[r2SCAN+U] Ag4MoO5 (I-4), element: O: energy to create one oxygen vacancy on a crystal facet = 0.56 eV
[DFT (PBEsol)] tetragonal SrLaAlGeO6 (100) surface (P4mm, No. 99): surface energy σ = 1.47 J/m2
[r2SCAN meta-GGA] rhombohedral MgWSiN4 (R3, No. 146): bulk elastic modulus = 147 GPa
[r2SCAN+rVV10] rhombohedral MgCdTe2 (R32, No. 155): modulus of rigidity = 7 GPa, Young's modulus = 19 GPa
[HSE06 hybrid DFT] perovskite BaZrS3 (Pnma): theoretical bandgap = 1.57 eV; vs experiment: band gap 1.7 eV (distorted perovskite, powder, photoluminescence and diffuse reflectance)
[r2SCAN meta-GGA] orthorhombic RbCu2PaS4 (010) surface (Ama2, No. 40): surface energy σ = 0.06 J/m2
[r2SCAN+rVV10] monoclinic Cu2HgGeTeSe3 (Cm, No. 8): bulk elastic modulus = 63 GPa
[r2SCAN meta-GGA] hexagonal CsTa12Ge3C6Se6 (P-62m, No. 189): magnetization M = 0.00 μB/atom
[r2SCAN+rVV10] La29As24Te4Se3 (C2/m): density ρ = 5.92 g cm⁻³, ΔE vs. competing phases = 25 meV atom⁻¹, cohesive energy (E_coh) = 5.44 eV atom⁻¹, DOS at EF = 0.09 per eV per atom
[r2SCAN meta-GGA] CoIr14Ga16 (Fm-3m), neutral Ir vacancy, Ir-rich: formation energy E_f = 0.15 eV
[r2SCAN meta-GGA] NaHfO(AsO4) (C2/c): magnetization M = 0.00 μB/atom
[r2SCAN meta-GGA] rhombohedral KZr10O2N9 (R-3m, No. 166): Wulff area ratio A_{hkl}/A_total for the dominant form = 60 %, elongation of the equilibrium morphology = 1, equilibrium morphology sphericity = 0.65, energy of formation of a 5 nm nanocrystal = -1.969 eV atom⁻¹
[r2SCAN+rVV10] orthorhombic GaAl3Ge4As4O24 (Cmm2, No. 35): formation energy per atom = -2.04 eV atom⁻¹
[DD-r2SCANH with spin-orbit coupling] rhombohedral TlPF6 (R-3, No. 148): theoretical bandgap = 9.26 eV
[revTPSS] tetragonal K2ZnO2 (I4/mmm, No. 139): magnetization M = 0.00 μB/atom
[r2SCAN meta-GGA] Be7C2N2 (Fd-3m): bulk elastic modulus = 214 GPa
[r2SCAN meta-GGA] Y5Ni6Pd6 (Imm2): formation energy per atom = -0.54 eV atom⁻¹
[r2SCAN meta-GGA] orthorhombic SrLa3Cu2N4 (Amm2, No. 38): density ρ = 6.51 g cm⁻³, ΔE vs. competing phases = 18 meV atom⁻¹, cohesive energy (E_coh) = 5.12 eV atom⁻¹, DOS at EF = 0.21 per eV per atom
[r2SCAN meta-GGA] cubic NbTcTe (110) surface (F-43m, No. 216): surface energy σ = 1.63 J/m2
[r2SCAN meta-GGA] hexagonal YCo3B2 (P6/mmm, No. 191), spin polarisation off: formation energy per atom = -0.39 eV atom⁻¹
[r2SCAN+rVV10] monoclinic V2WMo2O12 (P2_1/c, No. 14): magnetization M = 0.00 μB/atom
[r2SCAN+rVV10] tetragonal NdCoSi (P4/nmm, No. 129): volume = 18.8 Å³ per atom
[r2SCAN+rVV10] α-As2Te3 (100) surface: surface energy σ = 0.21 J/m2
[r2SCANh] Cu17Hg7Ge7PS32 (P-42m): magnetization M = 0.00 μB/atom